First-principles data

Q: What does r2SCAN give for ordered Hf<sub>0.5</sub>Zr<sub>0.5</sub>N (R3m)?
A: The volume per atom is 14.9 Å^3/atom.

Q: What does PBE give for Ta<sub>2</sub>CrMoP<sub>4</sub> (Pm) (remark: doubtful)?
A: The volume per atom is 14.9 Å^3/atom.

Q: What does SevenNet-l3i5+D3(BJ) (machine-learned potential) give for LaScAl<sub>2</sub>O<sub>6</sub> (I-42m) (at 1.5 GPa)?
A: The volume per atom is 10.1 Å^3/atom.

Q: What does PBEsol give for RuNiGeSi (Pm)?
A: The volume per atom is 13.2 Å^3/atom.

Q: What does PET-OMat-S (machine-learned potential) give for NiPd<sub>3</sub> (Pm-3m)?
A: The volume per atom is 14.3 Å^3/atom.

Q: What does MACE-MPA-0 (machine-learned potential) give for TiPtSi (Pnma) (+3% biaxial strain in the (001) plane)?
A: The volume per atom is 15.6 Å^3/atom.

Task: estimate the LAK result for InAl<sub>2</sub>P<sub>3</sub> (P3m1) (+1% uniaxial strain along [1-100]).
Answer: volume per atom 22.8 Å^3/atom

Task: estimate the CHGNet 0.3.0 (machine-learned potential) result for ordered Mg<sub>0.5</sub>Zn<sub>0.5</sub> (Pmma).
Answer: volume per atom 18.0 Å^3/atom

Task: estimate the PET-OMat-S+D3(BJ) (machine-learned potential) result for GeHf<sub>2</sub>N<sub>4</sub> (Pm).
Answer: volume per atom 14.8 Å^3/atom

When unstrained AgCl (Fm-3m) is measured, the volume is 21.33 Å³/atom (diffraction).
Q: What does PBE give for rock-salt silver(I) chloride (-0.8% uniaxial strain along [001])?
A: The volume per atom is 22.0 Å^3/atom.

Experimentally, Cr3Pt (Pm-3n) has a volume of 13.08 Å³/atom (diffraction).
Task: estimate the revTPSS result for A15 Cr3Pt (Pm-3n) (started as Pm-3n).
Answer: volume per atom 12.2 Å^3/atom

Q: What does PBEsol give for InGaNSb (P3m1) (-3% biaxial strain in the (0001) plane)?
A: The volume per atom is 20.7 Å^3/atom.

In the lab, Ce (Fm-3m) shows a volume of 34.37 Å³/atom (diffraction).
Task: estimate the PET-OMat-S (machine-learned potential) result for cerium metal (Cmcm).
Answer: volume per atom 26.2 Å^3/atom

Q: What does SevenNet-0 (machine-learned potential) give for SnWO<sub>5</sub> (Pm)?
A: The volume per atom is 14.3 Å^3/atom.

Q: What does r2SCAN give for γ-Ge3N4 (Fd-3m)?
A: The volume per atom is 9.9 Å^3/atom.

Task: estimate the LDA result for CuIn<sub>2</sub> (Immm) (remark: doubtful: it relaxed to a cell whose proportions differ from the given one's by over 8%).
Answer: volume per atom 19.1 Å^3/atom

Task: estimate the PBEsol result for Pb3ZrTi2O9 (Pm).
Answer: volume per atom 13.2 Å^3/atom

Q: What does PET-OMat-S (machine-learned potential) give for MnFeGaAs (P2<sub>1</sub>) (+2.25% biaxial strain in the (010) plane)?
A: The volume per atom is 13.7 Å^3/atom.

Task: estimate the LDA result for Li2I3 (R-3c).
Answer: volume per atom 27.5 Å^3/atom

In experiments on unstrained Si3N4 (P31c), the volume is 10.49 Å³/atom (diffraction).
Task: estimate the PBEsol result for α-trisilicon tetranitride (-1% biaxial strain in the (11-20) plane).
Answer: volume per atom 10.4 Å^3/atom

Task: estimate the MACE-MPA-0 (machine-learned potential) result for Mg<sub>4</sub>HfSiO<sub>8</sub> (C2/m) (at 16 GPa).
Answer: volume per atom 10.1 Å^3/atom

Task: estimate the LDA result for ordered Mg<sub>0.5</sub>Cd<sub>0.5</sub>S<sub>0.5</sub>Se<sub>0.5</sub> (P3m1).
Answer: volume per atom 24.4 Å^3/atom

Task: estimate the PBE+U result for Co<sub>3</sub>ZnCr<sub>2</sub>O<sub>8</sub> (C2).
Answer: volume per atom 10.7 Å^3/atom

Q: What does LDA give for GeSSe (C2)?
A: The volume per atom is 20.0 Å^3/atom.

Q: What does PBE give for Zr<sub>3</sub>AlN (Cmcm) (-1% biaxial strain in the (001) plane)?
A: The volume per atom is 17.3 Å^3/atom.

Task: estimate the PBE result for Pb<sub>2</sub>SnSSe<sub>2</sub> (Immm) (-1.5% uniaxial strain along [100]).
Answer: volume per atom 28.5 Å^3/atom

In experiments on unstrained NiS (P63/mmc), the volume is 13.60 Å³/atom (diffraction).
Task: estimate the r2SCAN result for NiAs-type nickel monosulfide (+2% uniaxial strain along [1-100]).
Answer: volume per atom 13.2 Å^3/atom

When NaBF4 (Cmcm) is measured, the volume is 12.11 Å³/atom (diffraction).
Task: estimate the SevenNet-0+D3(BJ) (machine-learned potential) result for orthorhombic sodium fluoborate.
Answer: volume per atom 12.0 Å^3/atom

Experiment gives unstrained BaTiO3 (Amm2) a volume of 12.87 Å³/atom (diffraction).
Task: estimate the LDA result for orthorhombic barium titanium oxide (+1% biaxial strain in the (001) plane).
Answer: volume per atom 12.6 Å^3/atom

Task: estimate the LDA result for Sn<sub>2</sub>Ge<sub>3</sub>Si<sub>7</sub> (Cm).
Answer: volume per atom 21.9 Å^3/atom

Task: estimate the PBE result for TaTiC<sub>2</sub> (P-6m2) (at 3 GPa).
Answer: volume per atom 10.6 Å^3/atom

Q: What does PBEsol give for SiSn (I-4m2) (at 3 GPa)?
A: The volume per atom is 20.2 Å^3/atom.